Computed values

rock-salt BaTe [Fm-3m, No. 225] / r2SCAN meta-GGA / ρ: 4.99 g/cm³ / cohesive energy: 4.27 eV per atom [observed: density 5.13 g/cm³ (298 K), cohesive energy 707 kJ/mol, or 3.66 eV per atom (heats of formation)]
monoclinic Br2H [P2_1/c, No. 14] / r2SCAN+rVV10 / net spin moment: 0.00 μ_B/atom
monoclinic FeLi2O3 [Cc, No. 9] / HSE06 hybrid DFT / net spin moment: 0.00 μ_B/atom
tetragonal Gd2InLi2Sn [P-4m2, No. 115] / r2SCAN meta-GGA / G-modulus: 20 GPa / E-modulus: 52 GPa
hexagonal CuMo3Se3 [P6_3/m, No. 176] / a Pourbaix diagram (r2SCAN, with tabulated energies of ions and oxides) / atomic fraction lost to dissolution or gas evolution at pH 0 and 0 V (excluding O and H): 26 % / Pilling–Bedworth ratio for the O-containing solids formed at pH 0 and 0 V: 0.0 / aqueous decomposition free energy ΔG_pbx at 0 V and pH 0: 0.49 eV per atom
AgCoF3 [R-3c], start: HSE06 / spin-polarised G0W0 from HSE06 / onset of empty d states above E_C in HSE06-based G0W0: 3.05 eV
rhombohedral H3NiO3 [R3, No. 146], compare: mixture / PBEsol against the same mixture / E(compound) − E(competing-phase mixture) in PBEsol: -87 meV/atom
scheelite-type LuO4V [I4_1/a, No. 88] / r2SCAN+rVV10 / ρ: 7.17 g/cm³ / decomposition energy ΔE_d (compound minus competing phases): -200 meV/atom / cohesive energy: 6.77 eV per atom [observed: LuO4V (zircon-type, I41/amd): density 6.266 g/cm³ (single crystal, 296 K, X-ray density, single-crystal X-ray diffraction)]
monoclinic As2Mo [C2/m, No. 12] / DFT (PBE) / net spin moment: 0.00 μ_B/atom
monoclinic Ca(HSO4)2·H2O [C2/c, No. 15] / DD-r2SCANH / offset of the lowest direct gap above the band gap computed with DD-r²SCANH: 0.14 eV
MgTiO3 [P-31c], no spin / r2SCAN+U / ΔE_f: -3.17 eV per atom [observed: MgTiO3 (R-3): formation enthalpy -1576.2 kJ/mol]
tetragonal Ga2ZnZr5 [I4/mcm, No. 140] / r2SCAN meta-GGA / cell volume per atom: 20.0 A^3/atom
tetragonal Hf3Pt15Sn2 [P4/mmm, No. 123] / DFT (PBE) / ρ: 18.54 g/cm³ / decomposition energy ΔE_d (compound minus competing phases): -8 meV/atom / cohesive energy: 6.23 eV per atom / total DOS at the Fermi energy: 0.19 per eV per atom
CaAg2Fe2S5 [Cmc21] / r2SCAN meta-GGA / largest site-resolved magnetic moment: 3.39 μB / μ_0M: 0.00 T / E(lowest non-FM order) − E(FM): -473 meV per magnetic atom
trigonal CoFeSi [P-3m1, No. 164] / r2SCAN+rVV10 / calculated E_gap: 0.00 eV
orthorhombic N7V8Zr4 [Cmm2, No. 35] / DFT (PBE) / ΔE_f: -1.14 eV per atom
tetragonal Bi2BrO4Tl [P4/mmm, No. 123] / DD-RSH-CAM with spin-orbit coupling / calculated DD-RSH-CAM minimum direct gap minus fundamental gap: 0.80 eV
cubic Ca3Cl3P / HSE06 hybrid DFT / calculated E_gap: 2.75 eV
orthorhombic Br2ClHf [Amm2, No. 38] / HSEsol / calculated minimum direct band gap: 1.06 eV
monoclinic AlH6K3 [P2_1/c, No. 14] / r2SCAN meta-GGA / ΔE_f: -0.30 eV per atom
CoMn2F6 [C2/c] / r2SCAN+U / largest site-resolved magnetic moment: 4.23 μB / μ_0M: 0.00 T / E(lowest non-FM order) − E(FM): -13.5 meV per magnetic atom
hexagonal AlAuHf [P6_3mc, No. 186] / r2SCAN meta-GGA / ρ: 12.13 g/cm³ / cohesive energy: 5.08 eV per atom / total DOS at the Fermi energy: 0.22 per eV per atom
tetragonal INU [P4/nmm, No. 129] / r2SCAN+rVV10 (remark: the magnetic order is undecided) / largest site-resolved magnetic moment: 1.61 μB / μ_0M: 0.32 T / Fermi-level spin polarization magnitude: 100 % / E(lowest non-FM order) − E(FM): 0.0 meV per magnetic atom
tetragonal Cs9F9Mn2O2 [I4/mmm, No. 139] / r2SCAN+U / largest site-resolved magnetic moment: 4.19 μB / μ_0M: 0.00 T / E(lowest non-FM order) − E(FM): -30 meV per magnetic atom
orthorhombic Br2CsCu2I [Cmcm, No. 63] / r2SCAN meta-GGA / net spin moment: 0.00 μ_B/atom
orthorhombic IrSiW [Pnma, No. 62] / r2SCAN meta-GGA / G-modulus: 109.8 GPa / E-modulus: 292 GPa
FrLiMgI4 [I222] / r2SCAN meta-GGA / net spin moment: 0.00 μ_B/atom
LiCrMo2O8 [P1] / r2SCAN+U / cell volume per atom: 10.7 A^3/atom
orthorhombic AlPt4Y [Pmma, No. 51] / the RPA on formation and cohesion (on PBEsol's orbitals) / ACFDT-RPA formation energy: -1.04 eV per atom
orthorhombic BeLi4N2 [Immm, No. 71] / HSE06 hybrid DFT / calculated E_gap: 1.76 eV
trigonal In4TbTe5 [P3m1, No. 156] / r2SCAN+rVV10 (remark: 4f moments left out) / net spin moment: 0.00 μ_B/atom
hexagonal CrRu3 [P6_3/mmc, No. 194] / r2SCAN meta-GGA / cell volume per atom: 13.4 A^3/atom